First-principles data

DFT-LDA predicts that Si1 Ti1 (Cmmm, No. 65) (+1.12% shear strain between [010] and [001]) has a mean density of states in a window of roughly ±0.2 eV centred on E_F of 0.540 states/eV per atom, an average Fermi velocity of 4.535 10⁵ m/s, an E(ε) − E(0) of 0.001 meV/atom and a τ_shear of 0.054 GPa.

MACE-MPA-0 (machine-learned potential) gives Al2 Ga1 O6 Sc1 (Cm, No. 8) an E_form of -2.98 eV atom⁻¹.

PBE+D3(BJ) gives Na3HI2 (P4/mmm) a calculated density of 2.908 g cm⁻³, a mean nearest-neighbor separation of 2.631 Å, a cell parameter a of 4.273 Å, a lattice parameter c of 10.13 Å and an average first-shell bond length around the Na site of 2.826 Å.

GGA-PBE gives Ge5 Si9 (R3m, No. 160) (remark: doubtful: it includes the strain energy of another functional's geometry) an E_form of 0.04 eV atom⁻¹.

HSE06 hybrid DFT predicts that a sheet of BeSiCSe (remark: doubtful) has an IP of 5.57 eV.

GFN1-xTB (tight binding) gives hcp Pt (P63/mmc) (remark: doubtful: it relaxed to a cell whose proportions differ from the given one's by over 8%; without LO-TO splitting) a highest-frequency Γ mode without LO–TO splitting of 111 cm-1.

GGA-PBE predicts that zinc-blende ZnSe (-1.5% biaxial strain in the (001) plane) has a computed min. direct gap of 1.252 eV. Measurements on unstrained ZnSe (F-43m) find a band gap of 2.7 eV (bulk).

GGA-PBE predicts that Fe4Co3Pd (Im-3m) has a mean density of states in a window of roughly ±0.2 eV centred on E_F of 1.011 states/eV per atom, a degree of spin polarisation around E_F of -70.70 % and a largest local magnetic moment (spin contribution) of 2.757 μ_B.

GGA-PBE gives La1 Na1 O6 Ti2 (Cmmm, No. 65) a computed band gap of 1.62 eV.

DFT-LDA gives AgSbF2Br2 (P4mm) (+1% biaxial strain in the (001) plane) (remark: doubtful: it relaxed to a cell whose proportions differ from the given one's by over 8%) a mean density of states in a window of roughly ±0.2 eV centred on E_F of 0.093 states/eV per atom, an E(ε) − E(0) of 0.922 meV/atom and an average in-plane normal stress (+ tensile, − compressive) of 0.739 GPa.

r2SCAN meta-GGA predicts that Ta5NbN3 (Cm) (+1% biaxial strain in the (001) plane) has a mean atomic volume of 13.5 Å³ per atom.

GGA-PBE gives BaSnP2O8 (C2/m) (+0.8% uniaxial strain along [001]) a mean atomic volume of 15.0 Å³ per atom. Measurements on unstrained BaSnP2O8 (C2/m) find a volume of 14.13 Å³/atom (293 K, diffraction).

HSE06 hybrid DFT gives Li1 N1 Sr1 (P42/mmc, No. 131) a computed band gap of 1.16 eV.

DFT-LDA gives P4 Rh1 (Immm, No. 71) a lowest optical-branch frequency at the BZ center (negative for an imaginary mode) of 112.7 cm-1.

r2SCAN meta-GGA predicts that MoRu2Al (Fm-3m) has a bulk modulus of 260 GPa.

rVV10 gives graphite (C) (P63/mmc) a relative energy E_rel vs. the R-3m (form 1) polymorph of 2.39 meV/atom.

GGA-PBE predicts that C1 In1 Sc1 Ta1 (P3m1, No. 156) (P3m1 order with 17% unlike pairs) has an E_form of -0.54 eV atom⁻¹.

DFT-LDA gives Al1 Ce1 Cu3 Ga1 (P2/m, No. 10) a mean atomic volume of 15.3 Å³ per atom.

MACE-MPA-0+D3(BJ) (machine-learned potential) gives MgCd2ZnTe4 (Cm) (-0.5% uniaxial strain along [001]) an E(ε) − E(0) of 0.094 meV/atom and a σ (uniaxial, tension positive) of -0.186 GPa.

revPBE gives a sheet of Ge4NH4I (remark: doubtful) an electron affinity χ of 3.15 eV.

DFT-LDA predicts that Ga1 In3 P4 (R3m, No. 160) has a m_e* of 0.07 m_0.

GGA-PBE predicts that Ge1 Pd2 Si1 (P21/m, No. 11) has a mean density of states in a window of roughly ±0.2 eV centred on E_F of 0.286 states/eV per atom.

HSE06 hybrid DFT gives an isolated sheet of Se2 V1 (on the lattice of MoSe2) a computed band gap of 1.05 eV.

GGA-PBE gives N8 Si1 Zr5 (F-43m, No. 216) (remark: doubtful) a bulk modulus of 210 GPa.

LDA (VWN) gives L10 PtFe a total magnetic moment per atom of 1.57 Bohr magnetons per atom. In experiments on it, the net moment is 1.7 μB/atom.

GGA-PBEsol gives Cd2 O6 Sn1 Ti1 (R3, No. 146) (-1% biaxial strain in the (0001) plane) a m_e* of 0.33 m_0.

DFT-LDA predicts that a sheet of CdZnCl4 has a lowest optical-branch frequency at the BZ center (negative for an imaginary mode) of 58.59 cm-1.

PBE0 predicts that K2MnF6 (Fm-3m) has a total magnetic moment per atom of 0.33 Bohr magnetons per atom.

PBE+D3(BJ) gives Ga2 Se1 Te1 (P-6m2, No. 187) a mean atomic volume of 27.0 Å³ per atom.

AM05 gives Ge1 O4 Si1 (Cmmm, No. 65) a computed min. direct gap of 3.342 eV.

MACE-MPA-0 (machine-learned potential) gives Nb3 P4 Ta1 (Pmmm, No. 47) (remark: without LO-TO splitting) a highest-frequency Γ mode without LO–TO splitting of 335 cm-1.

GGA-PBE gives Ga1 Ge1 Lu1 (Imma, No. 74) (on the lattice of LuGaSn) a computed band gap of 0.00 eV.